Simulation summary

According to DFT-HSE06, Ba2CrO6Sb [C2/m] (on the lattice of Sr2CrSbO6) has a computed band gap of 2.9 eV. At the DFT-HSE06 level, BaPdZnGa [R3m] shows a computed band gap of 0.0 eV. At the vdW-DF2 level, TaP [I41md] (-3.6% uniaxial strain along [001], other dimensions held) shows a computed band gap of 0.0 eV. When unstrained TaP (I41md) is measured, the band gap is 0 eV (metallic, no gap). At the DFT-HSE06 level, BiSe3Tl3 [R3m] shows a computed band gap of 1.1 eV. According to DFT (LDA), BaCdBiBr [R-3m] (on the lattice of BaSrBiBr) has a computed band gap of 0.0 eV. According to r2SCAN+SOC, AlCu4GaS6 [Cm] has a computed band gap of 0.0 eV. At the LAK level, Ba3HfO9TiZr [P3m1] shows a computed band gap of 3.3 eV. According to DFT-PBEsol, As2BaCuSr [Cmc21] (+4.5% shear strain between [001] and [010]) has a computed band gap of 0.0 eV. According to DFT-HSE06, Rb3NaI4 [Cmmm] has a computed band gap of 4.6 eV. At the DFT-PBEsol level, AuBa2CuO4 [P4/mmm] (-3% biaxial strain in the (100) plane, other dimensions held) shows a computed band gap of 0.0 eV. At the DFT-HSE06 level, BInNbTi2 [P4/mmm] shows a computed band gap of 0.0 eV. At the MS-B86bl level, fcc elemental silver shows a computed band gap of 0.0 eV. Experiment gives it a band gap of 0 eV (a metal, no gap). At the DFT-HSE06 level, AlKS2 [I-42d] (on the lattice of KAlSe2) shows a computed band gap of 4.1 eV. According to SOGGA, ordered AlP0.75Sb0.25 [R3m] (-1.2% uniaxial strain along [0001]) has a computed band gap of 0.0 eV. At the DD-RSH-CAM level, BaCaSe4Sr2 [P2/m] (-1% uniaxial strain along [100]) shows a computed band gap of 3.6 eV. According to DFT-HSE06, Ti4Pd3PtGe4 [P-43m] has a computed band gap of 1.0 eV.